Simulation summary

* LiScIrP (#216): r2SCAN ΔH_f -0.86 eV per atom
* K₂SrTa₂O₇ (#139), at 12 GPa: DSH theoretical direct band gap 5.499 eV
* Ti₂NbMoSi₄ (#25): HSE06 (remark: doubtful: it includes the strain energy of another functional's geometry) ΔH_f -0.39 eV per atom
* Au3Sn (Pmmn): PET-OMAD-S (machine-learned potential) arithmetic mean of the Voigt and Reuss shear moduli 20.27 GPa, E_Hill 57.50 GPa, Poisson's ratio ν_H in the Hill approximation 0.418, longitudinal sound speed in the polycrystalline material 3.005 km/s, v_t (polycrystal) 1.126 km/s, Debye temperature (elastic) 144.0 K
* Ba2La2O2S3 (C2/m): PBEsol (remark: doubtful: it relaxed to a cell whose proportions differ from the given one's by over 8%) theoretical direct band gap 2.138 eV
* AgZr₃ (#187): PBEsol volume 20.9 A^3/atom; vs experiment: AgZr3 (P4/mmm): volume = 20.78 Å³/atom (diffraction)
* Ti6O (P-31m): LDA (remark: doubtful: it includes the strain energy of another functional's geometry) ΔH_f -0.95 eV per atom
* LaRh₂B₂O (#139), +4.5% shear strain between [110] and [001]: PBEsol min. optical phonon freq. at Γ (imag. as negative) 114.0 cm^-1
* B11 TiAu: LDA volume 16.1 A^3/atom; vs experiment: TiAu (Pm-3m): volume = 17.23 Å³/atom (diffraction)
* Ruddlesden-Popper Sr₃Fe₂O₆, +4.5% shear strain between [001] and [110]: PBEsol (remark: not the ground state) min. optical phonon freq. at Γ (imag. as negative) 87.66 cm^-1
* Ti₄AuAg (#123): EAM (force field) (remark: doubtful: it relaxed to a cell whose proportions differ from the given one's by over 8%) bulk elastic modulus 104 GPa
* H₂GaBr₅ (#1): rev-vdW-DF2 (remark: doubtful: it includes the strain energy of another functional's geometry) ΔH_f -0.69 eV per atom
* V₂MoCr (#216), +3% biaxial strain in the (001) plane: PBEsol electronic DOS in a window of about ±0.2 eV centered on the Fermi energy 0.899 states/eV per atom, ⟨v_F⟩ 4.744 10⁵ m/s, E(ε) − E(0) 29.17 meV/atom, mean in-plane stress (negative in compression) 11.59 GPa
* ScFeO₃ (#167): WC magnetization M 0.68 μ_B/atom
* ZnSiN₂ (zinc silicon nitride) (#160): PET-OMAD-S+D3(BJ) (machine-learned potential) volume 10.3 A^3/atom
* Ta₄RuCo (#97): r2SCAN ΔH_f -0.15 eV per atom
* Ge₂Pb₅C (#25): HSE06 (remark: doubtful: it relaxed to a cell whose proportions differ from the given one's by over 8%) volume 27.6 A^3/atom
* ordered Ba₀.₂Ca₀.₈O (#12): r2SCAN+D4 (remark: doubtful) electron effective mass m* 0.56 m₀
* TiCr5 (C2/m), -2.4% biaxial strain in the (010) plane, other dimensions held: r2SCAN (remark: without LO-TO splitting) highest Γ-point phonon frequency 394 cm^-1
* BeIn2SiN4 (I-42m): r2SCAN (remark: without LO-TO splitting) highest Γ-point phonon frequency 757 cm^-1
* LuScAu₂O₆ (#10), +3% biaxial strain in the (100) plane: HSE06 theoretical band gap 1.51 eV
* chalcopyrite AgInSe2 (I-42d): PET-MAD-S 1.6+D3(BJ) (machine-learned potential) volume 27.5 A^3/atom; vs experiment: volume = 27.27 Å³/atom (diffraction)
* ZnMn₃Te₄ (#160): PBEsol (remark: not the ground state) volume 29.9 A^3/atom
* Mg2Cd2ZnTe5 (R3m): PET-OMAD-S (machine-learned potential) volume 32.6 A^3/atom